{"formula": "stannite CoCu₂GeS₄", "xc": "r²SCAN", "calculated bandgap energy [eV]": 0.68}
{"formula": "HoPtAu", "sg": "P-62m", "xc": "r²SCAN", "remark": "4f levels left out", "calculated bandgap energy [eV]": 0.00}
{"formula": "BaCsSi₂NH₆F₂₂", "sg": "P1", "xc": "HSE06", "calculated bandgap energy [eV]": 6.78}
{"formula": "Sn₂ZnAu₂Cu₂Ni₂Ba", "sg": "P6̄m2", "xc": "r²SCAN", "calculated bandgap energy [eV]": 0.00}
{"formula": "PBrO₄", "sg": "I4̄", "xc": "HSE06", "calculated bandgap energy [eV]": 4.11}
{"formula": "wurtzite ZnTe", "sg": "P6₃mc", "xc": "GW (G0W0 from HSE06)", "calculated bandgap energy [eV]": 2.81, "experiment": "ZnTe (P63mc): band gap 2.3 eV (nanostructure, micro-photoluminescence of single nanowires at room temperature)"}
{"formula": "SnCr₅", "sg": "P3̄m1", "xc": "GGA-PBEsol", "calculated bandgap energy [eV]": 0.00}
{"formula": "PAt3O4", "sg": "P2/c", "xc": "r²SCAN+rVV10", "calculated bandgap energy [eV]": 0.66}
{"formula": "Tc₃MnCa₂O₉", "sg": "Pnma", "xc": "HSE06", "calculated bandgap energy [eV]": 2.46}
{"formula": "Cr₆Se₂S₇", "sg": "Pca2₁", "xc": "HSE06", "calculated bandgap energy [eV]": 1.05}
{"formula": "Fe₅TaC", "sg": "P4/mmm", "xc": "r²SCAN", "calculated bandgap energy [eV]": 0.00}
{"formula": "AlGa₃O₃", "sg": "P1̄", "xc": "r²SCAN", "calculated bandgap energy [eV]": 0.00}
{"formula": "BaAl₂O₆Te", "sg": "P1̄", "xc": "r²SCAN", "calculated bandgap energy [eV]": 2.94}
{"formula": "SnZrSiO₆", "sg": "C2/m", "xc": "r²SCAN+rVV10", "calculated bandgap energy [eV]": 2.78}
{"formula": "VMg₈O₉", "sg": "P3̄1m", "xc": "HSE06", "calculated bandgap energy [eV]": 3.43}
{"formula": "CdBaO₂", "sg": "P4/mmm", "xc": "HSE06", "calculated bandgap energy [eV]": 0.00}